Calculated properties

According to HSE06, hexagonal Mo5Ge3 (P6_3/mcm, no. 193) has a cell parameter a of 7.409 angstrom and a lattice constant c of 5.082 angstrom.
At the revPBE level, tetragonal mercurous fluoride (HgF) (I4/mmm, no. 139) shows a cell parameter a of 4.209 angstrom and a lattice constant c of 10.857 angstrom. Measurements on it find a = 3.66, c = 10.9 Å (calomel type (D3_1)).
At the OFR2 level, NaAsS2 (P21/c) shows a cell parameter a of 5.769 angstrom, a b-axis length of 11.356 angstrom, a lattice constant c of 5.536 angstrom and an interaxial angle β of 91.02 degrees.
At the rev-vdW-DF2 level, wurtzite ZnS (P63mc) shows a K0 of 72 GPa. In the lab, it shows a bulk modulus of 76 GPa (single crystal).
At the RPBE level, NdN (Fm-3m) shows a volume of 17.6 Å³/atom. Experimentally, it has a volume of 17.08 Å³/atom (diffraction).
According to MACE-MPA-0 (a learned potential that was trained on PBE), at its own relaxed structure and not DFT's, rock-salt RbH (Fm-3m) has a volume of 26.9 Å³/atom. When RbH (Fm-3m) is measured, the volume is 27.50 Å³/atom (diffraction).
At the LDA level, danburite (CaSi2B2O8) shows an electronic dielectric constant of 2.89.
At the B3LYP level, orthorhombic CsGdZnTe3 (Cmcm, no. 63) (remark: in its own antiferromagnetic order) shows a magnetic moment per atom of 0.00 Bohr magnetons per atom.
At the PBE0 level, Tl2CeP2S7 (P21/c) shows a theoretical Eg of 3.98 eV.
According to OFR2, skutterudite rhodium triantimonide has an elastic constant C33 of 198 GPa, an elastic constant C44 of 51.3 GPa and an elastic constant C66 of 51.3 GPa.
According to PBE, B19 TiPd has a cell parameter a of 4.591 angstrom, a b-axis length of 2.799 angstrom and a lattice constant c of 4.900 angstrom. In experiments on it, a = 4.55 Å (powder, X-ray diffraction, on the paper's own axes).
According to r²SCAN0, orthorhombic Ba3Dy2P4S16 (Pbcn, no. 60) has a volume of 25.2 Å³/atom. As measured, Ba3Dy2P4S16 (Pbcn) has a volume of 24.72 Å³/atom (293 K, diffraction).
According to revPBE+D3, pyrite-type rhodium diselenide has a cell parameter a of 5.980 angstrom. Experimentally, it has a = 6.002 Å (pyrite, 66.7 at.% Se, X-ray powder diffraction).
At the B3LYP level, alpha-copper(I) thiocyanate shows a formation enthalpy of 0.08 eV/atom.
According to G0W0 from HSE06, NbI5 (P-1) (on the r2SCAN+rVV10 structure) has a theoretical Eg of 1.66 eV. Experiment gives NbI5 (phase not stated) a band gap of 1.0 eV.
At the PBE level, tetragonal CsPb2Br5 (I4/mcm) shows a K0 of 12 GPa. When it is measured, the bulk modulus is 11.5 GPa (tetragonal layered, high-pressure diffraction).
According to HSEsol, rutile magnesium fluoride (P4_2/mnm, no. 136) has an elastic constant C33 of 211 GPa, an elastic constant C44 of 56.5 GPa and an elastic constant C66 of 102 GPa. In experiments on it, the C33 is 199 GPa (tetragonal, single crystal, 298 K), the C44 is 56.4 GPa (tetragonal, single crystal, 298 K) and the C66 is 95.7 GPa (sellaite, single crystal).
According to rVV10, CsCl-type TmCd (Pm-3m, no. 221) has a cell parameter a of 3.708 angstrom. Experimentally, it has a = 3.663 Å (CsCl type, 298 K).
According to HSEsol, tetragonal terbium tetraboride (TbB4) (P4/mbm, no. 127) has a K0 of 194 GPa. When it is measured, the bulk modulus is 176.1 GPa (powder, 295 K, diamond-cell XRD to 10 GPa).
At the HSE06 level, monoclinic samarium niobate (SmNbO4) (C2/c, no. 15) (remark: 4f levels left out) shows a theoretical Eg of 5.30 eV. In experiments on it, the band gap is 4.95 eV (monoclinic fergusonite, powder, UV-vis diffuse reflectance).
At the MS2 level, rock-salt LiBr (Fm-3m) shows a cell parameter a of 5.432 angstrom. In the lab, LiBr (Fm-3m) shows a = 5.5 Å (rock-salt, powder X-ray diffraction).
According to B3LYP, BaTi4O9 (Pmmn) (remark: of the electrons alone, at long wavelengths) has a refraction index of 2.19 and a birefringence δ of 0.0373. As measured, it has a refractive index of 2.44 (orthorhombic, at 589 nm, greatest principal value).
According to LAK, B1 zirconium nitride has a cell parameter a of 4.627 angstrom. In experiments on ZrN (Fm-3m), a = 4.56 Å (NaCl type).
At the RPBE level, monoclinic samarium phosphate (SmPO4) (P2_1/c, no. 14) shows a formation enthalpy of -2.79 eV/atom. Experiment gives it a formation enthalpy of -1966 kJ/mol (monazite, powder, 298.15 K, high temperature drop solution calorimetry).
At the r²SCAN0 level, tetragonal cadmium phosphide (on the r2SCAN structure) shows a theoretical Eg of 1.52 eV. When Cd3P2 (P42/nmc) is measured, the band gap is 0.55 eV (bulk).
According to optB86b-vdW, lanthanum zirconate pyrochlore has a cell parameter a of 10.797 angstrom. In the lab, it shows a = 10.808 Å (diffraction).
At the PBE0 level, monoclinic tantalum pentachloride (TaCl5) (C2/m, no. 12) shows a volume of 35.5 Å³/atom. Experimentally, TaCl5 (C2/m) has a volume of 26.38 Å³/atom (193 K, diffraction).
At the PBE level, KTP-type rubidium titanyl arsenate shows a cell parameter a of 13.456 angstrom, a b-axis length of 6.777 angstrom and a lattice constant c of 10.899 angstrom. Experimentally, RbTiO(AsO4) (Pna21) has a = 13.261, b = 6.679, c = 10.769 Å (295 K, diffraction, on the paper's own axes).
According to vdW-DF3-opt2, NaCl-type thorium mononitride has a formation enthalpy of -1.76 eV/atom. In experiments on it, the formation enthalpy is -391.2 kJ/mol (298.15 K, National Bureau of Standards selected value).
According to LAK, pyrite-type platinum diantimonide (Pa-3, no. 205) has a formation enthalpy of -0.47 eV/atom. In experiments on it, the formation enthalpy is -159.6 kJ/mol (powder, high-temperature direct synthesis calorimetry).
According to revPBE, hardystonite (Ca2ZnSi2O7) (remark: of the electrons alone, at long wavelengths) has a refraction index of 1.73 and a birefringence δ of 0.0104. Experiment gives it a refractive index of 1.6618 (at 589 nm, least principal value).
According to revPBE, tetragonal CoGa3 (P4_2/mnm, no. 136) has a volume of 16.2 Å³/atom. When it is measured, the volume is 15.64 Å³/atom (diffraction).